First-principles data

| Crystal | Space group | Method | Result | measured |
|---|---|---|---|---|
| MgZrRhIn | F-43m | DFT (PBEsol) | elastic constant C44 85.39 GPa; Poisson's ratio (Hill average) 0.330; longitudinal speed of sound in a polycrystal 4.938 km/s; transverse speed of sound in a polycrystal 2.485 km/s; elastic Debye temperature 318.9 K | - |
| Ge | P43212 | PET-OMAD-S (machine-learned potential) | elastic constant C44 36.22 GPa; Poisson's ratio (Hill average) 0.236; Vickers hardness (empirical estimate) 5.304 GPa; longitudinal speed of sound in a polycrystal 4.131 km/s; transverse speed of sound in a polycrystal 2.428 km/s; elastic Debye temperature 294.0 K | Ge (Fd-3m): Poisson's ratio 0.28, Knoop hardness 7.65 GPa, longitudinal speed of sound 5400 m/s, transverse speed of sound 3.18 km/s (298 K, quasi-isotropic); Ge (phase not stated): Debye temperature 367 K (100 K, calorimetric) |
| Pt2Ag3 | I4/mmm | SevenNet-0 (machine-learned potential) | elastic constant C44 33.46 GPa; Poisson's ratio (Hill average) 0.412; longitudinal speed of sound in a polycrystal 3.498 km/s; transverse speed of sound in a polycrystal 1.354 km/s; elastic Debye temperature 178.3 K | - |
| CoPdNi2 | P-6m2 | EAM (force field) | elastic constant C44 44.12 GPa; Poisson's ratio (Hill average) 0.343; longitudinal speed of sound in a polycrystal 4.815 km/s; transverse speed of sound in a polycrystal 2.357 km/s; elastic Debye temperature 342.8 K | - |
| Pt5Pd3 | P4/mmm | MACE-MPA-0 (machine-learned potential) | elastic constant C44 77.73 GPa; Poisson's ratio (Hill average) 0.376; longitudinal speed of sound in a polycrystal 4.106 km/s; transverse speed of sound in a polycrystal 1.832 km/s; elastic Debye temperature 246.7 K | - |
| Ti5V3Al2N6 | P3m1 | PET-OMat-S (machine-learned potential) | elastic constant C44 143.3 GPa; Poisson's ratio (Hill average) 0.233 | - |
| In3GaAsSb3 | R3m | DFT (PBEsol) | elastic constant C44 20.86 GPa; Poisson's ratio (Hill average) 0.291; Vickers hardness (empirical estimate) 3.446 GPa; longitudinal speed of sound in a polycrystal 3.707 km/s; transverse speed of sound in a polycrystal 2.013 km/s; elastic Debye temperature 211.7 K | - |
| LaCoZn | P-62m | SevenNet-l3i5 (machine-learned potential) | elastic constant C44 26.45 GPa; Poisson's ratio (Hill average) 0.374; longitudinal speed of sound in a polycrystal 3.660 km/s; transverse speed of sound in a polycrystal 1.642 km/s; elastic Debye temperature 204.6 K | - |
| Ag3Cu | P4/nmm | EAM (force field) | elastic constant C44 52.03 GPa; Poisson's ratio (Hill average) 0.368; longitudinal speed of sound in a polycrystal 3.942 km/s; transverse speed of sound in a polycrystal 1.802 km/s; elastic Debye temperature 241.3 K | - |
| Sc4RhPd2Au | R-3m | PET-OMAD-S (machine-learned potential) | elastic constant C44 36.48 GPa; Poisson's ratio (Hill average) 0.347; longitudinal speed of sound in a polycrystal 4.545 km/s; transverse speed of sound in a polycrystal 2.198 km/s; elastic Debye temperature 283.6 K | - |
| Hf2TiGa2 | P4/mbm | PET-OMat-S (machine-learned potential) | elastic constant C44 99.84 GPa; Poisson's ratio (Hill average) 0.263; longitudinal speed of sound in a polycrystal 4.600 km/s; transverse speed of sound in a polycrystal 2.608 km/s; elastic Debye temperature 326.0 K | - |
| Ni8Al | I4/mmm | EAM (force field) | elastic constant C44 126.2 GPa; Poisson's ratio (Hill average) 0.313; longitudinal speed of sound in a polycrystal 5.759 km/s; transverse speed of sound in a polycrystal 3.005 km/s; elastic Debye temperature 450.8 K | - |
| HgInPSe | R3m | PET-OMat-S (machine-learned potential) | elastic constant C44 19.08 GPa; Poisson's ratio (Hill average) 0.302; longitudinal speed of sound in a polycrystal 3.522 km/s; transverse speed of sound in a polycrystal 1.874 km/s; elastic Debye temperature 204.4 K | - |
| Ru3Ir2NiAl2 | P4/mmm | SevenNet-0 (machine-learned potential) | elastic constant C44 89.77 GPa; Poisson's ratio (Hill average) 0.367; longitudinal speed of sound in a polycrystal 5.100 km/s; transverse speed of sound in a polycrystal 2.334 km/s; elastic Debye temperature 327.6 K | - |
| HfZr2Ga2 | P4/mbm | HSE06 hybrid DFT | elastic constant C44 106.1 GPa; Poisson's ratio (Hill average) 0.238; longitudinal speed of sound in a polycrystal 5.156 km/s; transverse speed of sound in a polycrystal 3.023 km/s; elastic Debye temperature 369.3 K | - |
| La2Rh3Ge | P63/mmc | MACE-MPA-0 (machine-learned potential) | elastic constant C44 12.78 GPa; Poisson's ratio (Hill average) 0.390; longitudinal speed of sound in a polycrystal 4.063 km/s; transverse speed of sound in a polycrystal 1.726 km/s; elastic Debye temperature 216.2 K | - |